First-principles data

We ran r2SCAN+rVV10 on Al(NO3)2F (space group Fdd2) and found that its atomic volume is 11.5 Å^3/atom.
We ran r2SCAN+rVV10 on TiPt3Sb5 (space group P63/mmc) and found that its atomic volume is 21.9 Å^3/atom.
When LaGeP2 (space group P21/m) is calculated with r2SCAN+rVV10, the atomic volume is 22.4 Å^3/atom.
When MgAu3Al5 (space group Imm2) is calculated with GGA-PBEsol, the atomic volume is 18.5 Å^3/atom.
When ZnRh2SiS6 (space group P41212) is calculated with r2SCAN+rVV10, the atomic volume is 17.7 Å^3/atom.
We ran r²SCAN on cubic antiperovskite InMn3N and found that its atomic volume is 13.8 Å^3/atom.
We ran r²SCAN on GeSiO4 (space group P-42_1m, no. 113) and found that its atomic volume is 8.5 Å^3/atom.
When ZrY2GeSe6 (space group Fdd2, no. 43) (nonmagnetic calculation) is calculated with r2SCAN+rVV10, the atomic volume is 26.8 Å^3/atom.
We ran r²SCAN on RuCu2O3 (space group Pnna, no. 52) and found that its atomic volume is 10.8 Å^3/atom.
When OsAlMnO6 (space group P-42_1m, no. 113) is calculated with r²SCAN, the atomic volume is 9.7 Å^3/atom.
When AlHf6P2 (space group Pnnm, no. 58) is calculated with r2SCAN+rVV10, the atomic volume is 19.1 Å^3/atom.
When NbTcCo (space group Imma) is calculated with r²SCAN, the atomic volume is 14.5 Å^3/atom.
We ran r²SCAN on Ga2B3 (space group C2/m, no. 12) and found that its atomic volume is 12.6 Å^3/atom.
We ran r2SCAN+rVV10 on Bi3Ag (space group Pnma, no. 62) and found that its atomic volume is 28.4 Å^3/atom.
We ran r²SCAN on Bi4Pt3Pr3 (space group I-43d, no. 220) (nonmagnetic calculation) and found that its atomic volume is 26.2 Å^3/atom.
When Ni2YLaTe5 (space group P2/m, no. 10) is calculated with r2SCAN+rVV10, the atomic volume is 29.1 Å^3/atom.
When ZrLuO3F (space group P2_1, no. 4) is calculated with r²SCAN, the atomic volume is 12.4 Å^3/atom.
We ran r2SCAN+rVV10 on GeB2Se5 (space group P-1, no. 2) and found that its atomic volume is 23.0 Å^3/atom.
When Sn4ZnLi10Te5Se9 (space group R3, no. 146) is calculated with HSEsol, the atomic volume is 26.8 Å^3/atom.
We ran r2SCAN+rVV10 on BiNi2Mg (space group Cmcm, no. 63) and found that its atomic volume is 17.7 Å^3/atom.
We ran r²SCAN on IrBi2O6 (space group R-3, no. 148) and found that its atomic volume is 13.2 Å^3/atom.
When AgNaSiF6 (space group Immm, no. 71) is calculated with r²SCAN, the atomic volume is 15.9 Å^3/atom.
When Ir5Sc2Si2B (space group P4/mbm, no. 127) is calculated with r²SCAN, the atomic volume is 14.3 Å^3/atom.
We ran r²SCAN on ZnMo2O5 (space group Cm) and found that its atomic volume is 11.3 Å^3/atom.
When Y2Cu2O5 (space group P21/m) is calculated with r2SCAN+U, the atomic volume is 13.8 Å^3/atom. In experiments on Y2Cu2O5 (Pna21), the volume is 13.14 Å³/atom (diffraction).
When TlPd (space group P2_13, no. 198) is calculated with r²SCAN, the atomic volume is 19.5 Å^3/atom.
When double perovskite MnCoNd2O6 is calculated with r2SCAN+U, the atomic volume is 11.6 Å^3/atom.
We ran r²SCAN on In2W3Ti5 (space group P4/mmm, no. 123) and found that its atomic volume is 17.4 Å^3/atom.
When Sn2Nb2Zr3Si (space group Cmcm, no. 63) is calculated with r²SCAN, the atomic volume is 20.3 Å^3/atom.
When Ga2PtSiS6 (space group P-1, no. 2) is calculated with HSE06+D3, the atomic volume is 20.2 Å^3/atom.
When Ni2Fe2O9Se2 (space group P321, no. 150) is calculated with r2SCAN+U+rVV10, the atomic volume is 11.9 Å^3/atom.
When BiAgCu (space group P-1, no. 2) is calculated with r2SCAN+rVV10, the atomic volume is 21.3 Å^3/atom.